- Zr₆GaP₂ (P6̄2m): SevenNet-0 (machine-learned potential) elastic tensor component C44 46.53 GPa, Hill-averaged Poisson ratio 0.368, speed of sound (longitudinal, polycrystalline) 5.347 km/s, speed of sound (shear waves, polycrystal) 2.443 km/s, Debye temperature from elastic wave velocities 304.6 K
- δ-VPO₅: vdW-DF3-opt1 V/N 12.4 Å^3/atom; vs expt.: VPO5 (Pnma): volume = 11.87 Å³/atom (diffraction)
- AgInSn (F4̄3m), fixed CuInSn cell: r²SCAN theoretical band gap Eg 0.00 eV
- Hf4Se7Te (P3m1): HSE06+D3(BJ) average DOS within approximately ±0.4 eV of the Fermi level 0.122 states/eV per atom
- Ti₂FeIr (P4/mmm): mBEEF V/N 13.8 Å^3/atom
- RuRhCo₆ (Pmm2), ε_biax = +2% in the (001) plane: WC magnetic moment per atom 1.16 μ_B/atom
- Ba₂P₂O₇ (C2/m): MACE-MPA-0 (machine-learned potential) V/N 17.3 Å^3/atom; vs expt.: Ba2P2O7 (Pnma): volume = 16.36 Å³/atom (296 K, diffraction)
- Ag₃Mn₃VS₈ (R3̄m): HISS theoretical band gap Eg 0.00 eV